crystal & symmetry & system & functional & remark & average volume per atom [A^3/atom] & measured \\
\hline
InLiNaSbS₄ & P2/m & - & DFT (r2SCAN) & - & 20.7 & - \\
AgRu₅Mo₄ & C2/m & - & DFT (PBEsol) & - & 14.4 & - \\
Ni₅PdCo₃Fe₃ & Pmm2 & under 8 GPa pressure & DFT (PBEsol) & - & 10.7 & - \\
Ag₄PtSr & P6̄m2 & - & DFT (r2SCAN) & - & 20.8 & - \\
C₁₂H₁₆Cl₄N₂O₆Pt & P1̄ & under 4 GPa pressure & r2SCAN+D3(BJ) & - & 9.3 & C12H16Cl4N2O6Pt (P-1) at ambient pressure: volume = 11.36 Å³/atom (173 K, diffraction) \\
SnCs₂Cl₂At₂ & I4/mmm & under 1 GPa pressure & hybrid DFT (HSE06) & - & 42.2 & - \\
ZrNb₂Pb₃O₉ & P3̄m1 & - & MACE-MPA-0 (machine-learned potential) & - & 14.2 & - \\
C₂₂H₁₉NOSe & P1 & under 3 GPa pressure & rVV10 & - & 8.7 & C22H19NOSe (P1) at ambient pressure: volume = 10.32 Å³/atom (100 K, diffraction) \\
Ti₅C₃P₂ & R3̄m & - & hybrid DFT (HSE06) & - & 11.9 & - \\
InRhRuTi & F4̄3m & - & DFT (PBEsol) & - & 15.1 & - \\
ZrPbO₃ & R3̄ & - & SevenNet-0 (machine-learned potential) & - & 18.2 & ZrPbO3 (Pbam): volume = 14.27 Å³/atom (100 K, diffraction) \\
Co₂RhMgC & P4/mmm & +1.5% (001) biaxial strain & DFT (r2SCAN) & doubtful & 11.9 & - \\